According to DFT-r2SCAN, LiCoBe4 (F-43m) (no spin) has a bulk modulus of 118 GPa.
According to r2SCAN+rVV10, Ba₂BiNbN₂ (P2₁/m) has a bulk modulus of 42 GPa.
According to DFT-r2SCAN, GdRu (Pm-3m) has a bulk modulus of 116 GPa.
According to DFT-PBE, O3-LiCoO₂ has a bulk modulus of 147 GPa. In the lab, it shows a bulk modulus of 149 GPa (powder, high-pressure X-ray diffraction).
At the r2SCAN+rVV10 level, SrMg₅Bi₄ (P3̄m1) shows a bulk modulus of 40 GPa.
At the r2SCAN+U level, NaMnO₂ (P2₁/c) shows a bulk modulus of 74 GPa.
According to r2SCAN+rVV10, KNaB2S4 (P-1) has a bulk modulus of 27 GPa.
At the DFT-r2SCAN level, LiC₆ (P6/mmm) shows a bulk modulus of 161 GPa.
At the DFT-PBE level, ErOsSi (Pnma) shows a bulk modulus of 153 GPa.
At the DFT-r2SCAN level, Mg₂NiGa (Fm3̄m) shows a bulk modulus of 77 GPa.
According to r2SCAN+rVV10, CsAgHgO₂ (C2/c) (NSP calculation) has a bulk modulus of 33 GPa.
According to DFT-PBE, NiSiS (P2₁3) has a bulk modulus of 126 GPa.
According to DFT-r2SCAN, ZnTa₂O₆ (Pbcn) has a bulk modulus of 182 GPa.
According to DFT-r2SCAN, Cs₂AgLuCl₆ (Fm3̄m) has a bulk modulus of 29 GPa.
At the DFT-r2SCAN level, Li3AlN2 (Ibam) shows a bulk modulus of 95 GPa.
According to DFT-r2SCAN, CaU₄O₁₃ (P1̄) has a bulk modulus of 64 GPa.
At the DFT-r2SCAN level, KScO2 (R-3m) shows a bulk modulus of 109 GPa.
At the r2SCAN+rVV10 level, PbB2O3F2 (P63cm) shows a bulk modulus of 84 GPa.
At the DFT-r2SCAN level, CrIr₃ (P6₃/mmc) shows a bulk modulus of 313 GPa.
According to DFT-PBE, FeCoBeSi (P4/nmm) has a bulk modulus of 228 GPa.
At the DFT-PBE level, Ta3B2As2 (P-6m2) shows a bulk modulus of 213 GPa.
According to DFT-PBE, Ni₆As (P6₃/m) has a bulk modulus of 186 GPa.
According to DFT-r2SCAN, Ca2VSbO6 (P21) (no spin) has a bulk modulus of 61 GPa.
At the DFT-r2SCAN level, Pr₂Fe₃Co₆Si₉ (I4/mmm) shows a bulk modulus of 175 GPa.
According to DFT-r2SCAN, CsCl-type LuZn has a bulk modulus of 75 GPa.
According to DFT-PBE, HfSiS (P4/nmm) has a bulk modulus of 132 GPa.
According to DFT-r2SCAN, La₂BiO₂ (I4/mmm) has a bulk modulus of 64 GPa.
According to DFT-r2SCAN, GdRh₃C (Pm3̄m) has a bulk modulus of 210 GPa.
At the DFT-r2SCAN level, KRu(PO4)2 (C2/m) shows a bulk modulus of 41 GPa.
According to DFT-r2SCAN, RbSi₃As₃ (Pmn2₁) has a bulk modulus of 28 GPa.
According to DFT-r2SCAN, YCrRuB6 (Imm2) (no spin) has a bulk modulus of 245 GPa.
At the r2SCAN+rVV10 level, CdPO₃ (R3̄) shows a bulk modulus of 49 GPa.